LiMnVO$_4$ in Cmcm
functional: r2SCAN
remark: not the ground state
unit-cell parameter a: 5.751 Å
b-axis length: 8.622 Å
lattice parameter c: 6.296 Å
observed: a = 5.764, b = 8.742, c = 6.363 Å (297 K, diffraction, on the paper's own axes)

wolframite-type ScNbO4 in P2/c
functional: PBEsol
unit-cell parameter a: 4.808 Å
b-axis length: 5.665 Å
lattice parameter c: 5.073 Å

Hg$_5$STe$_4$ in Imm2
functional: PBEsol
unit-cell parameter a: 4.531 Å
b-axis length: 22.64 Å
lattice parameter c: 6.353 Å
volumetric mass density: 7.874 g/cc
average nearest-neighbor distance: 2.707 Å
minimum distance between any two atoms: 2.563 Å

SiGe$_5$N$_8$ in Pm, substitutional oxygen impurity at the nitrogen site (site 4 of 8), 1 of 16 replaced
functional: PBEsol
unit-cell parameter a: 8.036 Å
b-axis length: 3.084 Å
lattice parameter c: 8.053 Å
average nearest-neighbor distance at the 3-coordinate dopant site: 1.913 Å
relative change in mean atomic volume: 1.531 %

MgZnO$_2$ in R3m, substitutional lithium impurity at the magnesium site, biaxial ε$_∥$ = +0.8% in (0001) ({111} in cubic indices), 14.3% Li
functional: PBE
unit-cell parameter a: 3.297 Å
lattice parameter c: 15.78 Å
average nearest-neighbor distance at the 4-coordinate dopant site: 2.032 Å
relative change in mean atomic volume: -0.271 %

InGaAs$_2$ in Cm
functional: PBEsol
unit-cell parameter a: 7.192 Å
b-axis length: 4.152 Å
lattice parameter c: 7.219 Å
volumetric mass density: 5.461 g/cc
average nearest-neighbor distance: 2.498 Å
average distance between In and its 4 nearest neighbours: 2.599 Å

Ga$_4$AlAs$_5$ in R3m
functional: PBE
unit-cell parameter a: 4.063 Å
lattice parameter c: 49.73 Å

PbSi$_3$Ge$_4$ in Pm
functional: PBE
unit-cell parameter a: 7.132 Å
b-axis length: 4.075 Å
lattice parameter c: 7.176 Å
β angle of the conventional unit cell: 109.4 °